keatite (SiO2) (space group P43212) was studied in r²SCAN, where its electronic dielectric constant equals 2.27, its frequency of the lowest Γ-point optical mode equals 14 1/cm and its maximum zone-center phonon frequency with LO-TO splitting equals 1285 1/cm. When SiO2 (α-quartz, P3121) is measured, the electronic permittivity is 2.4.
Cd8ZrTi7O24 (space group R3) was studied in r²SCANh, where its electronic dielectric constant equals 5.11, its frequency of the lowest Γ-point optical mode equals 75 1/cm and its maximum zone-center phonon frequency with LO-TO splitting equals 804 1/cm.
Ruddlesden-Popper Sr2MnO4 was studied in PBEsol+U, on the structure from r²SCAN+U, where its electronic dielectric constant equals 6.31.
CaAlO(BO3) (space group Cccm) was studied in r²SCAN, where its electronic dielectric constant equals 2.55, its frequency of the lowest Γ-point optical mode equals -80 1/cm and its maximum zone-center phonon frequency with LO-TO splitting equals 1395 1/cm.
Rb2NiAs2 (space group Cmcm) was studied in r²SCAN, where its electronic dielectric constant equals 7.48.
Within r²SCAN, LiGaTi2O6 (space group Cm) is found to have an electronic dielectric constant of 4.63, a frequency of the lowest Γ-point optical mode of 126 1/cm, a maximum zone-center phonon frequency with LO-TO splitting of 861 1/cm, a wavenumber of the lowest infrared-active vibration of 126 1/cm and a static birefringence Δn(0) of 1.90.
GaVO4 (space group Cc) was studied in r²SCAN, where its electronic dielectric constant equals 3.19, its frequency of the lowest Γ-point optical mode equals 63 1/cm and its maximum zone-center phonon frequency with LO-TO splitting equals 1013 1/cm.
Li2Ti3Pd2AuInAl2 (space group Imm2) was studied in B3LYP, where its electronic dielectric constant equals 23.39, its frequency of the lowest Γ-point optical mode equals 89 1/cm and its maximum zone-center phonon frequency with LO-TO splitting equals 427 1/cm.
K2CdSnTeSeS2 (space group P1) was studied in r²SCANh, where its electronic dielectric constant equals 4.94, its frequency of the lowest Γ-point optical mode equals 40 1/cm and its maximum zone-center phonon frequency with LO-TO splitting equals 357 1/cm.
Within r²SCAN, ScGaO3 (space group R3c) is found to have an electronic dielectric constant of 4.27, a frequency of the lowest Γ-point optical mode of 175 1/cm, a maximum zone-center phonon frequency with LO-TO splitting of 719 1/cm and a mean infrared-active phonon frequency of 314 1/cm.
Within r²SCANh, GaSiSb (space group P41212) is found to have an electronic dielectric constant of 12.31, a frequency of the lowest Γ-point optical mode of 43 1/cm and a maximum zone-center phonon frequency with LO-TO splitting of 403 1/cm.
Na2CuTiO4 (space group P-1) was studied in HSE06, on the structure from r²SCAN+U, where its electronic dielectric constant equals 3.92.
Within HSE06, GeBO3 (space group R-3) is found to have an electronic dielectric constant of 3.90, a frequency of the lowest Γ-point optical mode of 53 1/cm and a maximum zone-center phonon frequency with LO-TO splitting of 1407 1/cm.
La2BeO4 (space group P21/c) was studied in HSEsol, where its electronic dielectric constant equals 4.29, its frequency of the lowest Γ-point optical mode equals 69 1/cm, its maximum zone-center phonon frequency with LO-TO splitting equals 894 1/cm and its mean infrared-active phonon frequency equals 150 1/cm.
ZrTi3O8 (space group P2/c) was studied in HSE06, where its electronic dielectric constant equals 5.48, its frequency of the lowest Γ-point optical mode equals 106 1/cm and its maximum zone-center phonon frequency with LO-TO splitting equals 889 1/cm.
LaO(O2) (space group C2/m) was studied in r²SCAN, where its electronic dielectric constant equals 8.20.
Within HSE06, on the structure from r²SCAN, YTiRuO6 (space group C2/m) is found to have an electronic dielectric constant of 5.39.
Within HSEsol, AgSi2P3 (space group Cmc21) is found to have an electronic dielectric constant of 11.06, a frequency of the lowest Γ-point optical mode of 55 1/cm and a maximum zone-center phonon frequency with LO-TO splitting of 564 1/cm.
Within r²SCAN, LaScO3 (space group R3c) is found to have an electronic dielectric constant of 4.65, a frequency of the lowest Γ-point optical mode of 50 1/cm, a maximum zone-center phonon frequency with LO-TO splitting of 693 1/cm and a mean infrared-active phonon frequency of 82 1/cm.
Within HSEsol, wurtzite BeTe is found to have an electronic dielectric constant of 6.82, a frequency of the lowest Γ-point optical mode of 69 1/cm and a maximum zone-center phonon frequency with LO-TO splitting of 522 1/cm. In experiments on BeTe (F-43m), the electronic permittivity is 6.9.
Within r²SCANh, NdPaO4 (space group I41/amd) is found to have an electronic dielectric constant of 4.76, a frequency of the lowest Γ-point optical mode of 77 1/cm and a maximum zone-center phonon frequency with LO-TO splitting of 652 1/cm.
NiTi2O5 (space group C2/c) was studied in HSE06, on the structure from r²SCAN, where its electronic dielectric constant equals 5.30.
Within HSE06, on the structure from r²SCAN, Ba3Sc2IrO9 (space group P-3m1) is found to have an electronic dielectric constant of 5.27.
Within r²SCAN, LiHoMgWN4 (space group I-4) is found to have an electronic dielectric constant of 5.35, a frequency of the lowest Γ-point optical mode of 123 1/cm, a maximum zone-center phonon frequency with LO-TO splitting of 912 1/cm and a mean infrared-active phonon frequency of 246 1/cm.